Formula	Space group	System	Functional	Result	measured
C10H16O5	P1	under an applied pressure of 0.5 GPa	rVV10	lattice parameter a 5.810 angstrom; unit-cell edge length c 7.148 angstrom; ρ 1.476 g/cm3; average nearest-neighbor distance 1.145 angstrom; minimum distance from H to its nearest neighbors 0.989 angstrom; distance from H to its farthest first-shell neighbor 1.104 angstrom	-
ZrTa6C7	C2/m	+3% (001) biaxial strain	r2SCAN	lattice parameter a 14.28 angstrom; unit-cell edge length b 3.274 angstrom; unit-cell edge length c 7.698 angstrom; ρ 12.61 g/cm3; average nearest-neighbor distance 2.253 angstrom; minimum distance from Zr to its nearest neighbors 2.316 angstrom	-
C14H12N2O4	P-1	+0.8% (001) biaxial strain	HSE06+D3	lattice parameter a 3.874 angstrom; unit-cell edge length b 8.923 angstrom; unit-cell edge length c 9.543 angstrom; ρ 1.488 g/cm3; average nearest-neighbor distance 1.131 angstrom; minimum distance from O to its nearest neighbors 1.050 angstrom	C14H12N2O4 (P-1): a = 3.804, b = 8.874, c = 9.876 Å (single crystal, 150 K, single-crystal diffraction, on the paper's own axes)
Zr3NiO	Cmcm	+0.75% biaxial strain in the (010) plane	r2SCAN	lattice parameter a 3.360 angstrom; unit-cell edge length b 10.88 angstrom; unit-cell edge length c 8.855 angstrom; ρ 7.148 g/cm3; average nearest-neighbor distance 2.373 angstrom; minimum distance from Ni to its nearest neighbors 2.658 angstrom	-
Pd2Au3In3	P-62m	-	r2SCAN	lattice parameter a 7.245 angstrom; unit-cell edge length c 3.252 angstrom; ρ 12.90 g/cm3; average nearest-neighbor distance 2.786 angstrom	-
CsLaSTe	R3m	-2.4% (0001) biaxial strain	HSE06	lattice parameter a 4.408 angstrom; unit-cell edge length c 26.00 angstrom; ρ 4.913 g/cm3; average nearest-neighbor distance 3.163 angstrom; minimum distance from La to its nearest neighbors 2.916 angstrom; distance from La to its farthest first-shell neighbor 3.204 angstrom	-
In8Ge3	C2/m	+2.4% biaxial strain in the (001) plane	PBEsol	lattice parameter a 10.14 angstrom; unit-cell edge length b 4.821 angstrom; unit-cell edge length c 10.85 angstrom; ρ 7.242 g/cm3; average nearest-neighbor distance 3.028 angstrom; minimum distance from In to its nearest neighbors 3.035 angstrom	-
Ti4NbCo5	P4/mmm	under an applied pressure of 4 GPa	PBEsol	lattice parameter a 2.865 angstrom; unit-cell edge length c 15.27 angstrom; ρ 7.668 g/cm3; average nearest-neighbor distance 2.503 angstrom; minimum distance from Ti to its nearest neighbors 2.435 angstrom; distance from Ti to its farthest first-shell neighbor 2.996 angstrom	-
ordered In0.5Al0.5Cl3	C2	-	HSE06+D3	lattice parameter a 6.225 angstrom; unit-cell edge length b 10.78 angstrom; unit-cell edge length c 6.389 angstrom; ρ 2.899 g/cm3; average nearest-neighbor distance 2.353 angstrom; β (conventional cell) 108.7 deg	-
BiGaTeO6	P312	-	HSE06	lattice parameter a 5.155 angstrom; unit-cell edge length c 5.015 angstrom; ρ 7.228 g/cm3; average nearest-neighbor distance 1.978 angstrom	a = 5.107, c = 4.932 Å (single crystal)
TiAl3-type TaPd3	-	under an applied pressure of 10 GPa	r2SCAN	lattice parameter a 3.851 angstrom; unit-cell edge length c 7.909 angstrom; ρ 14.16 g/cm3; average nearest-neighbor distance 2.723 angstrom; minimum distance from Ta to its nearest neighbors 2.723 angstrom; distance from Ta to its farthest first-shell neighbor 2.760 angstrom	TaPd3 (TiAl3 type (DO22), I4/mmm) at ambient pressure: a = 3.89 Å
MoPdPt	Cmmm	-	r2SCAN	lattice parameter a 3.890 angstrom; unit-cell edge length b 11.93 angstrom; unit-cell edge length c 3.897 angstrom; ρ 14.60 g/cm3; average nearest-neighbor distance 2.733 angstrom	-
TaNbCo2Al4	P-4m2	-	r2SCAN	lattice parameter a 3.837 angstrom; unit-cell edge length c 7.883 angstrom; ρ 7.148 g/cm3; average nearest-neighbor distance 2.623 angstrom	-
AgNiS2	P63/mmc	+2.25% (0001) biaxial strain	r2SCAN	lattice parameter a 3.435 angstrom; unit-cell edge length c 14.14 angstrom; ρ 5.300 g/cm3; average nearest-neighbor distance 2.318 angstrom; minimum distance from Ag to its nearest neighbors 2.368 angstrom; distance from Ag to its farthest first-shell neighbor 2.368 angstrom	-
epsilon-Co3N	-	-1.5% (11-20) biaxial strain	PBEsol	lattice parameter a 4.433 angstrom; unit-cell edge length c 4.209 angstrom; ρ 8.716 g/cm3; average nearest-neighbor distance 1.834 angstrom; minimum distance from Co to its nearest neighbors 1.834 angstrom; distance from Co to its farthest first-shell neighbor 1.850 angstrom	unstrained Co3N (hexagonal close-packed): density = 7.92 g/cm³
4H-ZnS	P63mc	-2% uniaxial strain along [1-100]	HSE06	lattice parameter a 3.785 angstrom; unit-cell edge length c 12.57 angstrom; ρ 4.096 g/cm3; average nearest-neighbor distance 2.335 angstrom; minimum distance from Zn to its nearest neighbors 2.334 angstrom; distance from Zn to its farthest first-shell neighbor 2.348 angstrom	unstrained ZnS (4H, P63mc): a = 3.814, c = 12.46 Å; unstrained ZnS (phase not stated): density = 4.05 g/cm³
CsVBr6	F-43m	-	HSE06	lattice parameter a 10.88 angstrom; ρ 3.420 g/cm3; average nearest-neighbor distance 2.600 angstrom	-
chalcopyrite AgGaTe2	-	+1.5% (001) biaxial strain	HSE06	lattice parameter a 6.470 angstrom; unit-cell edge length c 11.91 angstrom; ρ 5.764 g/cm3; average nearest-neighbor distance 2.690 angstrom; minimum distance from Te to its nearest neighbors 2.647 angstrom; distance from Te to its farthest first-shell neighbor 2.817 angstrom	unstrained AgGaTe2 (chalcopyrite, I-42d): a = 6.301, c = 11.96 Å (298 K), density = 6.05 g/cm³ (X-ray)
Fe3Se4	C2/m	under uniaxial strain of -1% in the [100] direction	PBEsol	lattice parameter a 11.66 angstrom; unit-cell edge length b 3.449 angstrom; unit-cell edge length c 5.912 angstrom; ρ 7.581 g/cm3; average nearest-neighbor distance 2.340 angstrom; minimum distance from Fe to its nearest neighbors 2.312 angstrom	Fe3Se4 (C2/m): b = 3.53 Å (diffraction, on the paper's own axes); unstrained Fe3Se4 (monoclinic, pseudo NiAs type, C2/m): density = 6.52 g/cm³ (powder, 293 K, X-ray density from cell, neutron diffraction)
Fe8Co3Pt2Ni3	Amm2	-1.6% biaxial strain in the (100) plane	PBEsol	lattice parameter a 2.629 angstrom; unit-cell edge length b 5.047 angstrom; unit-cell edge length c 27.35 angstrom; ρ 10.89 g/cm3; average nearest-neighbor distance 2.459 angstrom; minimum distance from Co to its nearest neighbors 2.414 angstrom	-
Pd5Ag2As	I4/mmm	-	r2SCAN	lattice parameter a 4.211 angstrom; unit-cell edge length c 14.11 angstrom; ρ 10.92 g/cm3; average nearest-neighbor distance 2.701 angstrom; minimum distance from As to its nearest neighbors 2.661 angstrom; distance from As to its farthest first-shell neighbor 2.978 angstrom	-
LaAgIn5	P4/mmm	-0.75% (001) biaxial strain	r2SCAN	lattice parameter a 4.837 angstrom; unit-cell edge length c 7.681 angstrom; ρ 7.584 g/cm3; average nearest-neighbor distance 3.004 angstrom; minimum distance from Ag to its nearest neighbors 2.875 angstrom; distance from Ag to its farthest first-shell neighbor 2.875 angstrom	-
CH4N2S	Pmc21	-	HSE06+D3	lattice parameter a 8.459 angstrom; unit-cell edge length b 5.496 angstrom; unit-cell edge length c 7.519 angstrom; ρ 1.446 g/cm3; average nearest-neighbor distance 1.139 angstrom	a = 8.519 Å (123 K, diffraction, on the paper's own axes)
MgLaAgSi2	I-4m2	-	r2SCAN	lattice parameter a 4.309 angstrom; unit-cell edge length c 10.97 angstrom; ρ 5.336 g/cm3; average nearest-neighbor distance 2.661 angstrom	-